Calculated properties

With r2SCANh, we obtain for Rb3Cu2O5 (Cmcm) a formation energy from the elements of -1.0 eV/atom.

Calculations on Ba3RuO6 (P21/c) with DFT-r2SCAN yield a formation energy from the elements of -2.3 eV/atom.

Calculations on NiMgO2 (Pnnm, no. 58) with r2SCAN+U yield a formation energy from the elements of -2.0 eV/atom.

With DFT-r2SCAN, we obtain for Ga4YN5 (Pca2_1, no. 29) a formation energy from the elements of -0.9 eV/atom.

Calculations on Ga2BeSiN4 (Pc, no. 7) with DFT-r2SCAN yield a formation energy from the elements of -1.0 eV/atom.

With DFT-r2SCAN, we obtain for Ti2C (P-3m1) a formation energy from the elements of -0.7 eV/atom.

Calculations on cobalt monogermanide (Pnma, no. 62) with DFT-r2SCAN yield a formation energy from the elements of -0.1 eV/atom.

Calculations on RuO(NO3)2 (Immm) with r2SCAN+rVV10 yield a formation energy from the elements of -0.5 eV/atom.

With DFT-r2SCAN, we obtain for Ag2Ti3Ge3 (Pmmn, no. 59) a formation energy from the elements of -0.4 eV/atom.

With r2SCAN+D4, we obtain for SbAs (R-3m) a formation energy from the elements of 0.0 eV/atom.

With DFT-r2SCAN, we obtain for CrTa17C9 (P3m1, no. 156) a formation energy from the elements of -0.6 eV/atom.

Calculations on AlMgCuBaSe4 (I-4, no. 82) with r2SCAN+rVV10 yield a formation energy from the elements of -1.3 eV/atom.

Calculations on RuFeNiMgO6 (R3, no. 146) with DFT-r2SCAN yield a formation energy from the elements of -1.6 eV/atom.

Calculations on Cd2AuCs (R3m, no. 160) with DFT-r2SCAN yield a formation energy from the elements of -0.2 eV/atom.

With DFT-r2SCAN, we obtain for GdLuY2RuBr5 (P42/nnm) a formation energy from the elements of -1.6 eV/atom.

Calculations on CuNiSi2 (P4_2/nmc, no. 137) with DFT-r2SCAN yield a formation energy from the elements of -0.3 eV/atom.

Calculations on RhMgSr2O6 (I4/m, no. 87) with DFT-HSE06 yield a formation energy from the elements of -1.9 eV/atom.

Calculations on CuAuVO5 (C2/m) with r2SCAN+U yield a formation energy from the elements of -1.3 eV/atom.

With r2SCAN+rVV10, we obtain for CoNiKTe2 (I-4m2, no. 119) a formation energy from the elements of -0.4 eV/atom.

Calculations on PtZnS2 (P2/m, no. 10) with r2SCAN+rVV10 yield a formation energy from the elements of -0.7 eV/atom.

Calculations on ZrRu2O5 (C2/m) with DFT-r2SCAN yield a formation energy from the elements of -1.7 eV/atom.

With r2SCAN+rVV10, we obtain for chromium(II) iodide (I4_1/amd, no. 141) a formation energy from the elements of -0.6 eV/atom. Experimentally, CrI2 (Cmcm) has a formation enthalpy of -156.9 kJ/mol, or -0.5421 eV/atom (298.15 K).

Calculations on NbGe6 (P6/mmm) with DFT-r2SCAN yield a formation energy from the elements of 0.3 eV/atom.

Calculations on SnAlIr2Hf2MgLi (R3m, no. 160) with r2SCANh yield a formation energy from the elements of -0.8 eV/atom.

Calculations on ScAgS2 (I4_1md, no. 109) with DFT-r2SCAN yield a formation energy from the elements of -1.4 eV/atom.

Calculations on In7Si2 (P-3m1, no. 164) with DFT-r2SCAN yield a formation energy from the elements of 0.0 eV/atom.

With DFT-r2SCAN, we obtain for antifluorite Li2Se (Fm-3m) a formation energy from the elements of -1.4 eV/atom. As measured, it has a formation enthalpy of -96 kcal/mol (298 K).

With r2SCAN+rVV10, we obtain for Bi2Ge2S5 (P2_1/m, no. 11) a formation energy from the elements of -0.4 eV/atom.

With DFT-r2SCAN, we obtain for HfY2Si (C2/m, no. 12) a formation energy from the elements of -0.5 eV/atom.

Calculations on CuCrTiO4 (Cm) with r2SCAN+U yield a formation energy from the elements of -2.3 eV/atom.

With DFT-r2SCAN, we obtain for Mn2Ti (R-3m, no. 166) a formation energy from the elements of -0.1 eV/atom. When Mn2Ti (P63/mmc) is measured, the formation enthalpy is -86.75 kJ/mol, or -0.2997 eV/atom (298 K, drop calorimetry).

With r2SCAN+rVV10, we obtain for Mo2WO7 (P6_3, no. 173) a formation energy from the elements of -2.2 eV/atom.